Q: What does r2SCAN+SOC give for Ti-site vanadium (site 2 of 2) in Ti3SnC (C2/m, No. 12) (substitution level 1/18) (remark: doubtful: it includes the strain energy of another functional's geometry)?
A: The substitution energy is 0.72 eV.

Task: estimate the r2SCAN result for La5YIn6 (Immm, No. 71).
Answer: density of states within about 0.4 eV of the Fermi level 0.614 states/eV per atom

Q: What does MS1 give for Ba3PbO5 (P-43m)?
A: The volume is 21.5 Å³ per atom.

Q: What does N12 give for WGa2SbO8 (Cmmm, No. 65) (remark: doubtful: a missing or small moment may come from starting with too little spin, or none)?
A: The density of states within about 0.4 eV of the Fermi level is 0.135 states/eV per atom.

Q: What does r2SCAN give for In_Pd× in ordered ZrPdAgIn0.5Al0.5 (P-4m2, No. 115) (32-atom host supercell)?
A: The largest shift of a host atom is 0.117 Å.

Task: estimate the PET-OMat-S (machine-learned potential) result for ordered Sn0.25Ge0.75S0.5Se0.5 (R3m, No. 160).
Answer: bulk modulus 34 GPa

Q: What does r2SCAN+D3(BJ)-ATM give for V_Se× (site 8 of 8) in ordered In0.625Ga0.375Se (Pm, No. 6) (32-atom host supercell)?
A: The computed widest gap near the Fermi level is 0.603 eV and the computed gap between filled and empty levels is 0.603 eV.

Q: What does BEEF-vdW give for Mo_Nb (next to 12 Nb, 1 Pd and 1 W) in Nb6WPd (I4/mmm, No. 139) (substitution level 1/24)?
A: The density of states within about 0.4 eV of the Fermi level is 0.879 states/eV per atom.

Q: What does MACE-MPA-0 (machine-learned potential) give for TiVCrMn (F-43m, No. 216)?
A: The longitudinal speed of sound in a polycrystal is 6.575 km/s, the transverse speed of sound in a polycrystal is 3.294 km/s and the elastic Debye temperature is 469.4 K.

Task: estimate the PET-MAD-S 1.6 (machine-learned potential) result for NaSnF2Br (P2_1/m, No. 11).
Answer: volume 20.7 Å³ per atom

Task: estimate the HSE06 result for Mg6In2Ga (P-62m, No. 189).
Answer: density of states within about 0.2 eV of the Fermi level 0.290 states/eV per atom

Task: estimate the r2SCAN result for the (101) CaLaCo4Ge4 surface (P4/mmm, No. 123) (slab thickness = 3.7 Å) (remark: doubtful).
Answer: density of states within about 0.2 eV of the Fermi level 0.493 states/eV per atom

Task: estimate the r2SCAN result for Ge_P (site 1 of 5) in ordered Ta0.375Nb0.625P (P1, No. 1) (substitution level 1/16).
Answer: lattice constant a 4.731 Å, lattice constant b 6.187 Å, lattice constant c 9.460 Å, mean distance from the doped site to its 6 nearest neighbours 2.594 Å and change in volume per atom 0.705 %

Task: estimate the PET-OMat-S (machine-learned potential) result for Hf6PtTe2 (P-62m, No. 189).
Answer: lowest optical phonon at the zone centre (negative if imaginary) 48.36 cm⁻¹

Q: What does HSE06 give for V_In× (site 7 of 7) in ordered In0.875Al0.125P0.5As0.5 (Pm, No. 6) (32-atom supercell, referenced to the pure elements) (remark: doubtful: it includes the strain energy of another functional's geometry)?
A: The defect formation energy is 4.46 eV.

Q: What does r2SCAN give for Be3Zn3SiGe5As12 (C2, No. 5)?
A: The mean distance from Si to its 4 nearest neighbours is 2.379 Å and the mean distance from Ge to its 4 nearest neighbours is 2.438 Å.

Task: estimate the r2SCAN+SOC result for W_Hf (6-fold site) in Hf3Co4Ge4 (C2/m, No. 12) (substitution level 1/9) (remark: doubtful: it includes the strain energy of another functional's geometry).
Answer: substitution energy 2.93 eV

Q: What does LDA give for the (110) TiNb surface (Pm-3m, No. 221) (slab thickness = 4.6 Å)?
A: The density of states within about 0.2 eV of the Fermi level is 1.575 states/eV per atom.

Q: What does HSE06 give for a (100)-oriented slab of Ba2MgF6 (ca. 8 Å thick, in the ordered crystal's own setting, outermost F sites occupied by Cl)?
A: The computed band gap is 6.39 eV.

Q: What does SevenNet-0 (machine-learned potential) give for TiCuAgF8 (P3m1) (remark: doubtful: the cell and its end members may not have kept one structure)?
A: The energy of mixing from TiAg2F8 and TiCu2F8 in the P-3m1 structure is 6.847 meV/atom.

Q: What does HSE06 give for the (010) Ag3SF2 surface (Immm, No. 71) (slab thickness = 4.9 Å)?
A: The computed band gap is 0.00 eV.

Task: estimate the r2SCAN+D4 result for the (11-20) La2BiTe surface (R-3m, No. 166) (slab thickness = 4.6 Å).
Answer: work function 2.92 eV

Q: What does HSE06 give for P substituting for S (site 1 of 3) in Cu2GeS3 (Fdd2) (1 in 12)?
A: The computed widest gap near the Fermi level is 0.529 eV and the computed gap between filled and empty levels is 0.000 eV.
In experiments on undoped Cu2GeS3 (Cc), the band gap is 1.65 eV (powder, 295 K, quantum-efficiency edge).

Q: What does HSE06 give for MnFe7 (I4/mmm, No. 139)?
A: The computed band gap is 0.00 eV.

Q: What does r2SCAN+SOC give for the (001) Hf2Zr2C3 surface (P-1, No. 2) (slab thickness = 16.8 Å)?
A: The work function is 3.10 eV.

Task: estimate the r2SCAN-L result for Ti2MoSb (P4/mmm, No. 123).
Answer: density of states within about 0.2 eV of the Fermi level 0.807 states/eV per atom and mean Fermi velocity 3.075 10⁵ m/s

Task: estimate the BEEF-vdW result for Sr2CaPt7Al2 (R-3m, No. 166).
Answer: energy of formation -0.95 eV per atom

Q: What does optB86b-vdW give for Ti_Ta (site 1 of 3) in Ta5Al3 (Cmmm, No. 65) (substitution level 1/20)?
A: The density of states within about 0.4 eV of the Fermi level is 0.648 states/eV per atom.

Q: What does PET-MAD-S 1.6 (machine-learned potential) give for CaPo (calcium polonide) (Fm-3m, No. 225)?
A: The shear modulus (Hill average) is 25.74 GPa, the Young's modulus (Hill average) is 62.97 GPa, the elastic constant C11 is 80.76 GPa, the elastic constant C12 is 16.51 GPa, the elastic constant C44 is 22.18 GPa and the Poisson's ratio (Hill average) is 0.223.

Task: estimate the SevenNet-l3i5 (machine-learned potential) result for the (11-20) KCuTe surface (P-6m2, No. 187) (slab thickness = 6.6 Å).
Answer: surface energy 0.33 J/m²

Task: estimate the SCAN+rVV10 result for Vac_Os× in VOs (Pm-3m, No. 221) (osmium-rich, 32 atoms/cell) (remark: doubtful: it includes the strain energy of another functional's geometry).
Answer: defect formation energy 1.50 eV

Q: What does AM05 give for Ru_Y in Y2C3N6 (C2/m, No. 12) (substitution level 1/6)?
A: The net spin moment of the cell is 1 μB and the largest spin moment on one atom is 0.701 μB.